GFN1-xTB (tight binding) run on SiGe [P1], at 10 GPa finished: wavenumber of the lowest-lying optical phonon at the Brillouin zone centre (negative if imaginary) = 63.49 cm^-1
GW (G₀W₀@PBEsol) run on SnHfO₃ (tin hafnium oxide) [R3̄] finished: calculated E_gap = 3.5 eV
LDA run on ReSSe [P-6m2] finished: density of states N(E) averaged over approximately E_F ± 0.4 eV = 0.702 states/eV per atom
MACE-MPA-0 (machine-learned potential) run on LaAlO3 [P3m1] finished: volume per atom = 14 A^3/atom; vs observed: LaAlO3 (Pm-3m): volume 11.11 Å³/atom (diffraction)
GFN1-xTB (tight binding) run on GeSi5N8 [Pm], +6.75% shear strain between [010] and [001] finished: harmonic average of the effective mass of holes over crystal directions = 1.857 mₑ, energy relative to the unstrained structure = 10.46 meV/atom, shearing stress (τ) = 4.297 GPa
PBEsol run on LiSb₂ (lithium antimonide) [Cmcm], -0.75% biaxial strain in the (100) plane finished: distance from Li to its farthest first-shell neighbor = 3.185 Å
HSE06 run on Ga₂SeS, nanosheet finished: calculated minimum direct band gap = 3.047 eV
LDA run on ScSnSe₂I [I4̄m2], +3% uniaxial strain along [001] finished: energy relative to the unstrained structure = 5.403 meV/atom, uniaxial stress (tension positive) = 1.859 GPa